First-principles data

DFT (PBEsol) run on GaTe (gallium monotelluride), 2D slab finished: lowest zone-centre optic mode frequency (negative when imaginary) = 43.03 cm-1
DFT (PBEsol) run on GeSe (germanium(II) selenide), 2D slab, uniaxial strain of +2.4% parallel to the shortest primitive vector (remark: without LO-TO splitting) finished: maximum zone-center phonon frequency (no LO-TO splitting) = 242 cm-1
r2SCAN+rVV10 run on InGaSe2 [P6_3mc, no. 186] finished: reciprocal of the direction-averaged inverse hole effective mass = 0.207 m0
DFT (PBE) run on AuB3Sb3 [Pm, no. 6] finished: mean atomic volume = 23 Å3/atom
PET-MAD-S 1.6 (machine-learned potential) run on Li3PAs2Cl2 [Fmm2], at 3 GPa finished: mean atomic volume = 18 Å3/atom
revPBE+D3(BJ) run on cubic cadmium(II) telluride finished: mean atomic volume = 34 Å3/atom [observed: volume 34.01 Å³/atom (diffraction)]
DFT (PBEsol) run on SrAg2Si2 [I4/mmm], +3% biaxial strain in the (001) plane finished: mean atomic volume = 20 Å3/atom [observed: unstrained SrAg2Si2 (I4/mmm): volume 20.11 Å³/atom (diffraction)]
DFT (PBEsol) run on Mg2SiO4 (dimagnesium silicate) [Pbam, no. 55] finished: formation enthalpy = -2.8 eV atom⁻¹ [observed: Mg2SiO4 (olivine, Pnma): formation enthalpy -2170.4 kJ/mol (298.15 K)]